Task: estimate the HSE result for Y₃CoO₆ in #36.
Answer: atomic volume 13.2 Å3/atom

Q: What does r²SCAN+rVV10 give for PrFe₂B₂ in #139?
A: The calculated density is 6.93 g cm⁻³, the energy relative to competing phases is 59 meV per atom and the DOS at EF is 0.42 per eV per atom.

Task: estimate the r²SCAN result for TiCu₄Al in #65.
Answer: magnetic moment per atom 0.00 μB per atom

Q: What does r²SCAN+U give for Fe₂WO₆ in #60?
A: The energy gain of noncollinear order over the lowest collinear state is 0.0 meV per magnetic atom, the stabilisation energy of non-collinear magnetic order at fixed crystal structure is 0.0 meV per magnetic atom, the noncoplanar energy gain ΔE vs. the lowest collinear or coplanar spin arrangement is 0.0 meV per magnetic atom, the energy gain ΔE of the lowest spin order identified, collinear or noncollinear, vs. the candidate's own order is 0.0 meV per magnetic atom, the resultant moment per magnetic site with spin orientations relaxed is 0.00 Bohr magnetons and the magnetization allowing for noncollinear spins is 0.00 T.

Q: What does r²SCAN give for Ni2GaAs in P21/c?
A: The K0 is 140 GPa.

Q: What does r²SCAN+rVV10 give for HgBiAs in #156?
A: The calculated Eg is 0.00 eV.

Experimentally, SrZn2P2 (P-3m1) has a band gap of 1.7 eV (powder, diffuse reflectance).
Task: estimate the GW (G₀W₀@r²SCAN) result for SrZn₂P₂ in #164 (start: r²SCAN).
Answer: calculated Eg 1.67 eV

Task: estimate the r²SCAN result for Cd₂WMoO₈ in #82.
Answer: atomic volume 12.4 Å3/atom

Q: What does r²SCAN+rVV10 give for the (102) surface plane of YZnAsO in #129?
A: The E_surf is 0.92 J/m2.

Q: What does the RPA on the spins' coupling (on r²SCAN+U's orbitals) give for CuCr2O4 in I41/amd?
A: The RPA energy gain of ferromagnetic over antiparallel alignment is -69 meV per magnetic atom.

When BaYAgTe3 (Cmcm) is measured, the volume is 31.42 Å³/atom (diffraction).
Q: What does r²SCAN+rVV10 give for BaYAgTe₃ in #63?
A: The atomic volume is 32.0 Å3/atom.

As measured, NdRh3B2 (P6/mmm) has a volume of 13.33 Å³/atom (diffraction).
Task: estimate the r²SCAN result for NdRh3B2 in P6/mmm.
Answer: atomic volume 13.4 Å3/atom

Task: estimate the r²SCAN result for Ta₂Cr₃B₄ in #12.
Answer: magnetic moment per atom 0.00 μB per atom

Task: estimate the r²SCAN result for Ca₂PtSi₂ in #12.
Answer: atomic volume 20.7 Å3/atom

Task: estimate the r²SCAN result for B2 ScCd in #221.
Answer: enthalpy of formation -0.33 eV per atom

Q: What does HSE give for SrV2O6 in Pbcn?
A: The calculated Eg is 3.51 eV.

Task: estimate the r²SCAN result for CsVN₂ in #227.
Answer: K0 116 GPa

Q: What does r²SCAN give for the (112̄) surface plane of yavapaiite-type BaTi(PO₄)₂?
A: The ionization potential (IP) is 7.42 eV.

Task: estimate the GGA-PBEsol result for UNbC₂ in #166 (compare: elements).
Answer: V0 (PBEsol) 12.53 Å3/atom, energy of formation ΔEf (GGA-PBEsol) -0.465 eV per atom and maximum atomic moment m_max at the PBEsol level 0.00 Bohr magnetons

Task: estimate the HSE result for NaSnSbTe₃ in #156.
Answer: calculated Eg 0.75 eV

Task: estimate the r²SCAN result for the (112) surface plane of BaPt₃Si in #99.
Answer: E_surf 1.09 J/m2

Q: What does r²SCAN give for GaTiTaO₆ in #102?
A: The enthalpy of formation is -2.88 eV per atom.

Task: estimate the r²SCAN+rVV10 result for the (111) surface plane of La₂ZnSb₄ in #115.
Answer: E_vac − EF 3.77 eV

Q: What does r²SCAN give for SrCd(CO₃)₂ in #148?
A: The K0 is 85 GPa.